Simulation summary

6H-B Ba3NiSb2O9; r2SCANh (remark: in its own antiferromagnetic order); total magnetic moment per atom: 0.0 μB per atom
rock-salt calcium selenide; r2SCAN+D3; V/N: 26 Å³ per atom
A15 vanadium-gallium in Pm-3n; optB86b-vdW; V/N: 13 Å³ per atom
D022 TaAl3 in I4/mmm; r2SCAN+D3; formation energy: -0.4 eV per atom [measured: formation enthalpy = -26.1 kcal/mol (298 K)]
U3Si in I4/mcm; BEEF-vdW; formation energy: -0.3 eV per atom [measured: formation enthalpy = -22 kcal/mol (298 K)]
monoclinic Na2CdGe2Se6 in Cc; HSEsol; calculated lowest direct bandgap: 2.44 eV
cubic aluminum nitride in F-43m; PBE+D3; calculated lowest direct bandgap: 4.16 eV [measured: AlN (F-43m): smallest direct gap = 5.93 eV (film, spectroscopic ellipsometry)]
half-Heusler titanium cobalt antimonide; revPBE+D3; total magnetic moment per atom: 0.0 μB per atom
chalcopyrite silver gallium selenide in I-42d; r2SCAN0; calculated bandgap: 2.4 eV [measured: band gap = 1.8 eV (powder, optical band gap)]
ZrSiO4 in I41/amd; r2SCAN+rVV10; total (electronic + ionic) dielectric constant: 12 [measured: static permittivity = 12 (tetragonal)]
antifluorite potassium telluride; r2SCAN+D3; lattice constant a: 8.109 Å [measured: a = 8.168 Å (antifluorite)]
monoclinic Tl2SnS3 in C2/m, on the r2SCAN+rVV10 structure; G₀W₀@PBE; calculated bandgap: 1.7 eV [measured: band gap = 1.44 eV (monoclinic)]
Ti2Ag in I4/mmm; AM05; lattice constant a: 2.895 Å; lattice constant c: 11.885 Å [measured: a = 2.96, c = 11.85 Å (MoSi2 type (C11b), converted to the accepted unit cell)]
monoclinic tantalum pentachloride in C2/m; rVV10; lattice constant a: 18.212 Å; unit cell dimension b: 17.824 Å; lattice constant c: 5.783 Å; angle β between lattice vectors a and c: 90.49 degrees
rhombohedral chromium tribromide in R-3; PBE+D3 (remark: D3 may have made this false); total magnetic moment per atom: 0.8 μB per atom [measured: saturation moment per atom = 0.75 μB (BiI3 type, saturation magnetization, easy axis c)]
B2 RuAl in Pm-3m; r2SCAN-L; total magnetic moment per atom: 0.0 μB per atom
wolframite-type MgWO4 in P2/c; DFT (PBEsol); formation energy: -2.5 eV per atom [measured: formation enthalpy = -366.3 kcal/mol (298 K)]
tetragonal zinc fluoride; PET-OMat, Reuss's bound at 300 K, on a structure that the potential relaxed and DFT didn't; K_0: 86 GPa [measured: bulk modulus = 105.15 GPa (rutile, 296 K, adiabatic, Hill average from single-crystal elastic constants, ultrasonic pulse)]
tetragonal RhGa3 in P4_2/mnm; r2SCAN meta-GGA; V/N: 17 Å³ per atom [measured: RhGa3 (Cmc21): volume = 15.56 Å³/atom (diffraction)]
scheelite hafnium germanate; LAK; lattice constant a: 4.887 Å; lattice constant c: 10.615 Å [measured: a = 4.85, c = 10.5 Å (scheelite)]
monoclinic sodium triborate in P2_1/c; r2SCAN+D4; formation energy: -2.6 eV per atom [measured: formation enthalpy = -2299.1 kJ/mol (monoclinic, 298 K)]
rhombohedral indium hydroxide in R-3; optB88-vdW; V/N: 9 Å³ per atom
melilite-type Sr2CdGe2OS6; vdW-DF2; V/N: 26 Å³ per atom
weissbergite (TlSbS2) in P-1; BEEF-vdW; V/N: 31 Å³ per atom [measured: volume = 26.66 Å³/atom (diffraction)]